Simulation summary

PbSi₇C₈ in R3m, biaxially strained by -0.5% in the (0001) plane by DFT-PBEsol => a-axis length 3.135 Å, lattice parameter c 62.45 Å, ρ 4.685 g/cc, average nearest-neighbor distance 1.895 Å, shortest bond length from Pb to its first coordination sphere 2.112 Å, first-shell Pb bond distance (max.) 2.276 Å
γ-silver sulfide iodide by PET-MAD-S 1.6 (machine-learned potential) (remark: without LO-TO splitting) => highest phonon wavenumber at q = 0 (without LO–TO splitting) 255 1/cm
MnFeNi₂P₂ in Pmn2₁ by PET-OMat-S (machine-learned potential) => wavenumber of the lowest-lying optical phonon at the Brillouin zone centre (negative if imaginary) 102.7 1/cm
Ge₃Si₃N₈ in Imm2, +2% biaxial strain in (001), no Poisson relaxation by DFT-PBE => effective mass of electrons 0.39 m₀
In₂GaAlN₄ in P3m1 by GW (G0W0 from PBE) => calculated bandgap energy 0.9 eV
WMoS₂Se₂, free-standing 2D crystal by LDA (VWN) => reciprocal of the direction-averaged inverse hole effective mass 0.520 m₀
magnesium germanium nitride in P3m1 by GW (G0W0 from PBE) => calculated E_g (direct) 1.179 eV [experiment: MgGeN2 (Pna21): band gap = 4.28 eV (film, optical transmittance)]
CoAgCuPd in P3m1, biaxially strained by +2.4% in the (0001) plane by DFT-r2SCAN => calculated bandgap energy 0.0 eV
ZnSc₂GeO₆ in P6̄m2 by DFT-PBEsol => calculated E_g (direct) 0.299 eV
In₃P₂As in Imm2 by PET-MAD-S 1.6 (machine-learned potential) => volume 27 Å3/atom
zirconium carbide in R3m by DFT-PBEsol => enthalpy of formation -0.3 eV atom⁻¹ [experiment: ZrC (Fm-3m): formation enthalpy = -44.4 kcal/mol (298 K)]
ZnIn2S2Se2 in Cmm2 by DFT-PBE => reciprocal of the direction-averaged inverse hole effective mass 0.332 m₀
Ge₄SnC₃ in P3m1 by DFT (LDA) => volume 15 Å3/atom
In₂MnFeO₆ in P6̄m2, shear strain of +1.12% between the [0001] and [11̄00] directions by DFT (LDA) (remark: doubtful) => N(E) within ~0.2 eV of E_F 0.099 states/eV per atom, spin polarization P close to the Fermi level -37.84 %
BaSnNb₂O₆ in P4/mmm, P = 10 GPa by DFT-PBEsol => volume 13 Å3/atom
Au9Ag2CuIn3 in P3m1, at 8 GPa by DFT-PBE => calculated bandgap energy 0.0 eV
lead iron tantalate in P4/mmm, biaxially strained by +0.8% in the (001) plane by DFT (LDA) (remark: not the ground state) => N(E) within ~0.2 eV of E_F 0.315 states/eV per atom, spin polarization P close to the Fermi level -51.96 %, largest atomic spin magnetic moment 3.001 Bohr magnetons [experiment: unstrained Pb2FeTaO6 (alloy, R3m): ordered moment = 3.08 μB (for Fe, 10 K, neutron powder diffraction)]
hcp Au in P63/mmc by DFT-r2SCAN => wavenumber of the lowest-lying optical phonon at the Brillouin zone centre (negative if imaginary) 38.06 1/cm
Sr₂ScNbO₆ in P4/mmm by DFT-r2SCAN => a-axis length 4.045 Å, lattice parameter c 8.135 Å, ρ 5.104 g/cc, average nearest-neighbor distance 2.133 Å
rhombohedral barium titanate, biaxially strained by -1.5% in the (0001) plane by DFT-PBEsol (remark: without LO-TO splitting) => highest phonon wavenumber at q = 0 (without LO–TO splitting) 528 1/cm [experiment: unstrained BaTiO3 (R3m): highest zone-centre phonon = 522 cm⁻¹ (single crystal, Raman scattering)]
Ni₄GeSi₃ in R3, biaxially strained by -1.5% in the (0001) plane by DFT-PBEsol => E_strain 4.434 meV per atom, average in-plane normal stress (+ tensile, − compressive) -4.170 GPa
Co2Cu in I4/mcm by DFT (LDA) => net spin moment 1.1 μB per atom
NbCoAl₂ in P4/mmm by DFT-PBEsol => a-axis length 3.839 Å, lattice parameter c 3.824 Å, ρ 6.064 g/cc, average nearest-neighbor distance 2.709 Å, shortest bond length from Al to its first coordination sphere 2.709 Å, first-shell Al bond distance (max.) 2.714 Å
LiIn in Fd3̄m by DFT-PBEsol => N(E) within ~0.2 eV of E_F 0.225 states/eV per atom, ⟨v_F⟩ 5.818 10⁵ m/s
Pt₃NiSi₄ in Pm, biaxially strained by +1% in the (001) plane by DFT-PBE => a-axis length 5.558 Å, b 3.607 Å, lattice parameter c 5.884 Å, ρ 10.65 g/cc, average nearest-neighbor distance 2.392 Å, shortest bond length from Ni to its first coordination sphere 2.367 Å
LuMnNi₄In₂ in R3̄m by DFT-PBE => N(E) within ~0.2 eV of E_F 0.593 states/eV per atom, spin polarization P close to the Fermi level -22.09 %, largest atomic spin magnetic moment 3.608 Bohr magnetons
Al₄As₃Sb in Cm by DFT-PBEsol => wavenumber of the lowest-lying optical phonon at the Brillouin zone centre (negative if imaginary) 53.45 1/cm
BaCaMnF₆ in Aea2 by PBE+U => a-axis length 5.755 Å, b 5.747 Å, lattice parameter c 17.19 Å
K₂TaVO₆ in P4mm by DFT (LDA) (remark: doubtful) => N(E) within ~0.2 eV of E_F 0.041 states/eV per atom
B₂NP in P3̄m1, P = 3 GPa by rVV10 => N(E) within ~0.2 eV of E_F 0.097 states/eV per atom
Ga₃PAsSb in Imm2 by PET-MAD-S 1.6 (machine-learned potential) => θ_D from elastic constants 321.2 K
Rb2MnCu3F10 in P-1 by PBE+U => calculated lowest unoccupied minus highest occupied band energy on the Brillouin-zone sampling grid (can exceed the band gap, 0 if smaller than 0.1 eV) 0.53 eV